Calculated properties

Task: estimate the r2SCAN+rVV10 result for beta-H2NiO2 (+1.5% equibiaxial strain in (0001), other strain components zero).
Answer: lowest optical phonon at the zone centre (negative if imaginary) 320.1 cm⁻¹

Task: estimate the DFT-LDA result for B1 N1 (P-6m2, No. 187) (+3% axial strain along [11-20] at fixed cross-section).
Answer: lowest optical phonon at the zone centre (negative if imaginary) 59.88 cm⁻¹

Q: What does SevenNet-l3i5 (machine-learned potential) give for Ir5Co3Al8 (Pmmm)?
A: The lowest optical phonon at the zone centre (negative if imaginary) is 68.35 cm⁻¹.

Q: What does DFT (PBEsol) give for ordered PbHf0.5Zr0.5O3 (P4/mmm, No. 123)?
A: The lowest optical phonon at the zone centre (negative if imaginary) is -123.9 cm⁻¹.

Task: estimate the PET-MAD-S 1.6+D3(BJ) (machine-learned potential) result for Mo1 S1 Te1 (R3m, No. 160).
Answer: lowest optical phonon at the zone centre (negative if imaginary) 159.6 cm⁻¹

Task: estimate the DFT (PBEsol) result for rutile GeO2 (P42/mnm).
Answer: lowest optical phonon at the zone centre (negative if imaginary) 151.3 cm⁻¹, mean electronic relative permittivity 4.404 and long-wavelength refractive index (mean over directions) 2.099
Experiment gives it an electronic permittivity of 4.4 (along c) and a refractive index of 2.016 (crystalline, 6-coordinated Ge, at 589 nm, mean over crystal directions if anisotropic).

Task: estimate the r2SCAN meta-GGA result for NiSi (Pmmn) (+1.2% uniaxial strain along [010]).
Answer: lowest optical phonon at the zone centre (negative if imaginary) 178.3 cm⁻¹

Task: estimate the PBE+D3 result for In2GaSb3 (P3m1).
Answer: lowest optical phonon at the zone centre (negative if imaginary) 31.02 cm⁻¹

Q: What does SevenNet-l3i5 (machine-learned potential) give for Ge1 Nb1 Sc1 Si1 (Pmc21, No. 26)?
A: The lowest optical phonon at the zone centre (negative if imaginary) is 113.3 cm⁻¹.

Q: What does DFT (PBEsol) give for B1 In1 N1 Sb1 (R3m, No. 160)?
A: The lowest optical phonon at the zone centre (negative if imaginary) is 79.73 cm⁻¹.

Task: estimate the SevenNet-l3i5 (machine-learned potential) result for cubic Laves phase MgCu2.
Answer: lowest optical phonon at the zone centre (negative if imaginary) 84.95 cm⁻¹

Task: estimate the MACE-MPA-0 (machine-learned potential) result for thiospinel Co3S4 (+2.25% equibiaxial strain in (001), other strain components zero).
Answer: lowest optical phonon at the zone centre (negative if imaginary) 114.8 cm⁻¹

Task: estimate the PET-OMat-S (machine-learned potential) result for Al5 Co1 (R-3c, No. 167).
Answer: lowest optical phonon at the zone centre (negative if imaginary) -32.03 cm⁻¹

Task: estimate the SevenNet-l3i5 (machine-learned potential) result for ordered Cd0.5Hg0.5S0.5Te0.5 (P3m1, No. 156) (-1.5% equibiaxial strain in (0001), other strain components zero).
Answer: lowest optical phonon at the zone centre (negative if imaginary) 23.89 cm⁻¹

Q: What does DFT (PBE) give for CdZn7S8 (P3m1)?
A: The lowest optical phonon at the zone centre (negative if imaginary) is 29.28 cm⁻¹.

Q: What does MACE-MPA-0 (machine-learned potential) give for La2 Ni1 O6 V1 (P4/mmm, No. 123)?
A: The lowest optical phonon at the zone centre (negative if imaginary) is -57.31 cm⁻¹.

Task: estimate the PBE+D3(BJ) result for Ga2TeSe (P-6m2).
Answer: lowest optical phonon at the zone centre (negative if imaginary) 18.33 cm⁻¹

Task: estimate the DFT (PBEsol) result for a 2D sheet of Pt1 Se2 (in-plane ε_xx = ε_yy = +3%).
Answer: lowest optical phonon at the zone centre (negative if imaginary) 174.0 cm⁻¹

Q: What does PET-OMat-S (machine-learned potential) give for La1 O2 S1 Ti1 (P4/mmm, No. 123)?
A: The lowest optical phonon at the zone centre (negative if imaginary) is -150.7 cm⁻¹.

Task: estimate the PET-OMat-S (machine-learned potential) result for Au2 Cu1 In3 Sn6 (P3m1, No. 156).
Answer: lowest optical phonon at the zone centre (negative if imaginary) 24.19 cm⁻¹

Task: estimate the DFT (PBEsol) result for wurtzite GaAs (ε_[0001] = +1.5%, uniaxial).
Answer: lowest optical phonon at the zone centre (negative if imaginary) 55.27 cm⁻¹

Task: estimate the PBE+D3(BJ) result for In3 P2 Sb1 (P3m1, No. 156).
Answer: lowest optical phonon at the zone centre (negative if imaginary) 32.37 cm⁻¹

Task: estimate the DFT (PBE) result for a 2D sheet of Sb1 Sc1 Se1 Te2 (with the lattice vectors of AsSbSeTe2).
Answer: lowest optical phonon at the zone centre (negative if imaginary) 36.50 cm⁻¹

Q: What does PET-OMat-S (machine-learned potential) give for ordered In0.375Ga0.5Al0.125As (Pm, No. 6)?
A: The lowest optical phonon at the zone centre (negative if imaginary) is 36.68 cm⁻¹.